First-principles data

According to r²SCAN+U, triclinic CdNi(TeO3)2 [P1] has a maximum local spin magnetic moment μ_spin within a sphere of 1.71 μB.
At the r²SCAN+U level, double perovskite strontium nickel molybdate [I4/m] shows a maximum local spin magnetic moment μ_spin within a sphere of 1.70 μB. Experimentally, it has an ordered moment of 1.92 μB (for Ni, 2 K, neutron powder diffraction).
According to r²SCAN+U, SrMn2(P2O7)2 [P-1] has a maximum local spin magnetic moment μ_spin within a sphere of 3.32 μB.
At the r²SCAN+U level, AlMoO4 [Cmmm] shows a maximum local spin magnetic moment μ_spin within a sphere of 0.52 μB.
According to r2SCAN, trigonal TaMn3 [P3m1] has a maximum local spin magnetic moment μ_spin within a sphere of 3.74 μB.
At the r²SCAN+U level, TlAgPuCl6 [P-31c] shows a maximum local spin magnetic moment μ_spin within a sphere of 3.91 μB.
At the r2SCAN level, monoclinic Mg2VAu8 [C2/m] shows a maximum local spin magnetic moment μ_spin within a sphere of 2.39 μB.
According to r²SCAN+U, orthorhombic KCuAlF6 [Pnma] has a maximum local spin magnetic moment μ_spin within a sphere of 0.81 μB and a ΔE (lowest non-altermagnetic order minus lowest altermagnetic order) of 0.0 meV per magnetic atom.
According to r2SCAN, tetragonal Gd2Au5Al10Si2 [I4/mmm] has a maximum local spin magnetic moment μ_spin within a sphere of 7.14 μB.
At the r2SCAN level, monoclinic Zr2CoP [P21/m] shows a maximum local spin magnetic moment μ_spin within a sphere of 0.82 μB.
According to r²SCAN+U, monoclinic Ca3LaFe4O12 [Pm] has a maximum local spin magnetic moment μ_spin within a sphere of 3.70 μB and a ΔE (lowest non-altermagnetic order minus lowest altermagnetic order) of -47 meV per magnetic atom.
According to r2SCAN, tetragonal CaZrMn4Si4 [P4/mmm] has a maximum local spin magnetic moment μ_spin within a sphere of 2.38 μB and a ΔE (lowest non-altermagnetic order minus lowest altermagnetic order) of -125 meV per magnetic atom.
According to r2SCAN, tetragonal Ni9AlSn2 [P4/mmm] has a maximum local spin magnetic moment μ_spin within a sphere of 0.50 μB.
At the r²SCAN+U level, Sr4Fe3ReO12 [Im-3m] shows a maximum local spin magnetic moment μ_spin within a sphere of 3.90 μB.
According to r2SCAN, monoclinic Ca2RuIrO6 [C2/m] has a maximum local spin magnetic moment μ_spin within a sphere of 1.04 μB.
According to r²SCAN+U, monoclinic CoSeO3·2H2O [P21/c] has a maximum local spin magnetic moment μ_spin within a sphere of 2.62 μB and a ΔE (lowest non-altermagnetic order minus lowest altermagnetic order) of -1.4 meV per magnetic atom.
According to r²SCAN+U, tetragonal Ni2PdF6 [P42/mnm] has a maximum local spin magnetic moment μ_spin within a sphere of 1.74 μB, an average spin splitting in the highest 1 eV of occupied states of 0.049 eV, a splitting between spin-up and spin-down bands averaged over the bottom 1 eV of empty states of 0.069 eV and a ΔE (lowest non-altermagnetic order minus lowest altermagnetic order) of 4.3 meV per magnetic atom.
At the r2SCAN level, monoclinic Sc8FeAg2 [C2/m] shows a maximum local spin magnetic moment μ_spin within a sphere of 1.22 μB.
At the r²SCAN+U level, rhombohedral Mg2FeSbO6 [R3] shows a maximum local spin magnetic moment μ_spin within a sphere of 3.98 μB.
At the r²SCAN+U level, tetragonal Na2Mn2O3 [P43212] shows a maximum local spin magnetic moment μ_spin within a sphere of 3.89 μB, an average spin splitting in the highest 1 eV of occupied states of 0.059 eV, a splitting between spin-up and spin-down bands averaged over the bottom 1 eV of empty states of 0.046 eV and a ΔE (lowest non-altermagnetic order minus lowest altermagnetic order) of 13 meV per magnetic atom.
According to r²SCAN+U, monoclinic CaBiCoO5 [P21/c] has a maximum local spin magnetic moment μ_spin within a sphere of 2.86 μB, an average spin splitting in the highest 1 eV of occupied states of 0.016 eV, a splitting between spin-up and spin-down bands averaged over the bottom 1 eV of empty states of 0.021 eV and a ΔE (lowest non-altermagnetic order minus lowest altermagnetic order) of 0.4 meV per magnetic atom.
At the r²SCAN+rVV10 level, monoclinic Os2OCl8 [C2/m] shows a maximum local spin magnetic moment μ_spin within a sphere of 0.87 μB.
According to r2SCAN, Mn4GaGe3 [R3] has a maximum local spin magnetic moment μ_spin within a sphere of 3.31 μB.
According to r²SCAN+rVV10, Cs2CoVS4 [Fddd] has a maximum local spin magnetic moment μ_spin within a sphere of 1.93 μB.